{"compound": "ZrCoAs", "space_group": "F-43m", "system": "+2.4% biaxial strain in the (001) plane, other dimensions held", "method": "PET-OMat-S (machine-learned potential)", "strain energy per atom [meV per atom]": 18.85, "direction-averaged in-plane stress σip (positive for tension) [GPa]": 7.224}
{"compound": "ordered ZnS0.5Se0.5", "space_group": "#122", "system": "+0.5% biaxial strain in the (110) plane", "method": "Stillinger-Weber (force field)", "remark": "without LO-TO splitting", "highest-frequency Γ mode without LO–TO splitting [cm⁻¹]": 441}
{"compound": "Ag2PbCdCl6", "space_group": "#146", "method": "DD-RSH-CAM+SOC", "calculated band gap [eV]": 5.04}
{"compound": "PdAu", "space_group": "#166", "method": "r2SCAN", "300 K lattice-scattering resistivity in the basal plane [μΩ-cm]": 4.282, "300 K lattice-scattering resistivity along c [μΩ-cm]": 3.503, "total EPC strength λ": 0.149, "electron mean free path λ (300 K) [nm]": 34.23, "measured": "PdAu (alloy, Fm-3m): resistivity = 23.53 μΩ cm (293 K, recommended value from a critical evaluation of measurements)"}
{"compound": "AlInSbBi", "space_group": "Pmm2", "system": "-2.4% biaxial strain in the (010) plane, other dimensions held", "method": "r2SCAN", "calculated smallest direct gap [eV]": 0.165}
{"compound": "Pb2GeSiSe8", "space_group": "C2/m", "method": "r2SCAN", "remark": "without LO-TO splitting", "highest-frequency Γ mode without LO–TO splitting [cm⁻¹]": 341}
{"compound": "HfAg2Au", "space_group": "#139", "method": "r2SCAN", "bulk elastic modulus [GPa]": 139}
{"compound": "Mg3Sc2O6", "space_group": "#160", "method": "r2SCAN", "theoretical density [g/cm³]": 3.221, "mean nearest-neighbour (NN) spacing [Å]": 1.982, "unit-cell edge length a [Å]": 3.349, "cell length c [Å]": 41.22, "average distance from the Sc site to its first coordination shell [Å]": 2.096}
{"compound": "ZnHfSb", "space_group": "#129", "method": "PBEsol", "bulk elastic modulus [GPa]": 90}
{"compound": "K3AuO2", "space_group": "Ibam", "method": "r2SCAN+D3(BJ)", "remark": "doubtful", "hole effective mass (harmonic mean over directions) [m0]": 6.480}
{"compound": "CuGaGe", "space_group": "F-43m", "method": "HSE06", "electronic density of states near the Fermi level (within about 0.2 eV) [states/eV per atom]": 0.267, "avg. Fermi velocity vF [10⁵ m/s]": 13.21}
{"compound": "NaFeI4", "space_group": "#82", "method": "LDA", "largest single-site spin moment (m_max) [μB]": 3.395}
{"compound": "tantalum digermanide (TaGe2)", "space_group": "#180", "method": "r2SCAN", "lowest zone-center optical phonon frequency (negative if imaginary) [cm⁻¹]": 73.08}
{"compound": "Ti4ZnC2S", "space_group": "#187", "method": "PBEsol", "cell volume per atom [Å3/atom]": 12.8}
{"compound": "Sr2Ge3Al5", "space_group": "P-4m2", "method": "r2SCAN", "cell volume per atom [Å3/atom]": 22.3}
{"compound": "CrAg5", "space_group": "Cmmm", "method": "r2SCAN", "electronic density of states near the Fermi level (within about 0.4 eV) [states/eV per atom]": 0.276, "highest phonon frequency at q = 0 for the cell used in the calculation [cm⁻¹]": 186.6, "largest single-site spin moment (m_max) [μB]": 4.119}
{"compound": "ordered Ta2.5Nb0.5C2", "space_group": "#83", "method": "r2SCAN", "remark": "without LO-TO splitting", "highest-frequency Γ mode without LO–TO splitting [cm⁻¹]": 562}
{"compound": "BaMgCu", "space_group": "#129", "method": "LDA", "remark": "doubtful: it includes the strain energy of another functional's geometry", "E_form [eV/atom]": 0.01}
{"compound": "Ta3Sn", "space_group": "#123", "method": "AM05", "electronic density of states near the Fermi level (within about 0.2 eV) [states/eV per atom]": 0.805, "avg. Fermi velocity vF [10⁵ m/s]": 3.176}
{"compound": "chalcopyrite CGSe", "method": "HSE06", "calculated smallest direct gap [eV]": 1.364, "measured": "band gap = 1.68 eV (chalcopyrite)"}
{"compound": "CrB-type yttrium monosilicide", "system": "-4.5% uniaxial strain along [010], other dimensions held", "method": "HSE06", "electronic density of states near the Fermi level (within about 0.2 eV) [states/eV per atom]": 0.409, "avg. Fermi velocity vF [10⁵ m/s]": 5.539, "strain energy per atom [meV per atom]": 32.36, "σ_uniaxial (tensile > 0) [GPa]": -11.38}
{"compound": "SrMg3Ga", "space_group": "Cmcm", "method": "r2SCAN+D3(BJ)", "remark": "doubtful: it includes the strain energy of another functional's geometry", "ΔE_mix vs. I4/mmm SrGa4 and I4/mmm SrMg4 [meV per atom]": -76.75}
{"compound": "B5Bi2As2Sb", "space_group": "#160", "method": "MACE-MPA-0 (machine-learned potential)", "cell volume per atom [Å3/atom]": 17.3}
{"compound": "SrCo2Ga2", "space_group": "I4/mmm", "method": "MS2", "electronic density of states near the Fermi level (within about 0.2 eV) [states/eV per atom]": 0.412}